Computed values

ordered SnS0.5Se1.5 (space group No. 25) | vdW-DF-C09 | near-Fermi-level density of states (DOS, window half-width ≈ 0.4 eV) 0.215 states/eV per atom
Si3C4 (space group No. 12) | HSE | computed direct band gap 2.429 eV
NbTi4Mo5 (space group P4/mmm) | PET-OMat-S (machine-learned potential) | enthalpy of formation -0.04 eV atom⁻¹
Hf2Te3SeCl4 (space group Cm), on the lattice of Hf2Te3SCl4 | r²SCAN+D3(BJ) | computed direct band gap 0.642 eV
TaMnPd6 (space group No. 123) | HSE | near-Fermi-level density of states (DOS, window half-width ≈ 0.2 eV) 0.174 states/eV per atom | spin polarisation of the electronic states near the Fermi level 15.99 % | largest local spin magnetic moment μ_spin 4.500 μB
FeCoNi6 (space group No. 63), +1% biaxial strain parallel to (010), zero out-of-plane strain | MACE-MPA-0 (machine-learned potential) | E_strained − E_unstrained 3.123 meV per atom | direction-averaged in-plane stress σ_ip (positive for tension) 4.387 GPa
Ni3Sn (space group No. 194), under uniaxial strain of +2% in the [0001] direction | GGA-PBEsol | volume per atom 12.5 Å³ per atom; vs measured: unstrained Ni3Sn (P63/mmc): volume 12.89 Å³/atom (diffraction)
YNb2Ru3 (space group No. 123) | GGA-PBEsol | near-Fermi-level density of states (DOS, window half-width ≈ 0.2 eV) 0.903 states/eV per atom
ordered WSe0.25Te1.75 (space group No. 6), uniaxially strained by +2.4% along [100], zero transverse strain | rev-vdW-DF2 | hole conductivity effective mass (directional harmonic mean) 1.299 m0 | axial stress under uniaxial loading (tensile positive) 3.078 GPa
ordered In0.125Ga0.375Al0.5P (space group No. 160) | HSE | computed direct band gap 2.351 eV
ordered Mg0.5Zn0.5Pt3 (space group No. 225), biaxial ε_∥ = -2.4%, (111) plane | HISS | computed band gap 0.00 eV
Ti5Cu7 (space group P-3m1) | GGA-PBEsol | magnetic moment per atom 0.12 Bohr magnetons per atom
Sr2CaMgCu4Sb4 (space group No. 12), biaxial ε_∥ = +1%, (001) plane | GGA-PBEsol | near-Fermi-level density of states (DOS, window half-width ≈ 0.4 eV) 0.119 states/eV per atom | E_strained − E_unstrained 1.373 meV per atom | direction-averaged in-plane stress σ_ip (positive for tension) 0.983 GPa
rhombohedral Bi2Te3, under uniaxial strain of +1.6% in the [0001] direction | DFT-LDA (remark: doubtful: the gap is so narrow that the bands may be inverted) | hole conductivity effective mass (directional harmonic mean) 0.057 m0; vs measured: unstrained Bi2Te3 (R-3m): hole mass 0.2 m_e (300 K)
SrSiO3 (space group No. 221), biaxial ε_∥ = -1.5%, (001) plane | rSCAN | volume per atom 9.7 Å³ per atom; vs measured: unstrained SrSiO3 (C2/c): volume 14.92 Å³/atom (293 K, diffraction)
C20H17N3O3 (space group No. 1), under an applied pressure of 4 GPa | HSE06+D3 | largest H–ligand distance in the first coordination shell 1.091 Å | relative volume variation -16.65 %